At the hybrid DFT (HSE06) level, Sr2BiScO6 [P21/c] shows a calculated E_g of 3.7 eV.
At the HSE06 with spin-orbit coupling level, monoclinic Cu2Al2Te3Se [C2, monoclinic] shows a calculated E_g of 1.9 eV.
According to G0W0 with spin-orbit coupling, monoclinic Cs2BeSiTe4 [C2, monoclinic] has a calculated E_g of 3.0 eV.
At the hybrid DFT (HSE06) level, Cu2CdSiSe4 [P-42m] shows a calculated E_g of 1.2 eV.
According to hybrid DFT (HSE06), orthorhombic Rb2GdScO4 [Pbcm, orthorhombic] has a calculated E_g of 5.0 eV.
At the hybrid DFT (HSE06) level, cubic Ca3Zn3Te2O12 [Ia-3d, cubic] shows a calculated E_g of 4.3 eV.
According to HSE06+D3, MoTe2 [R3m] has a calculated E_g of 0.9 eV. As measured, MoTe2 (2H, P63/mmc) has a band gap of 0.88 eV (300 K, infrared measurement at ambient conditions).
According to DFT (r2SCAN), orthorhombic Ba2Sr4Hf3O10S2 [Cmce, orthorhombic] has a calculated E_g of 3.3 eV.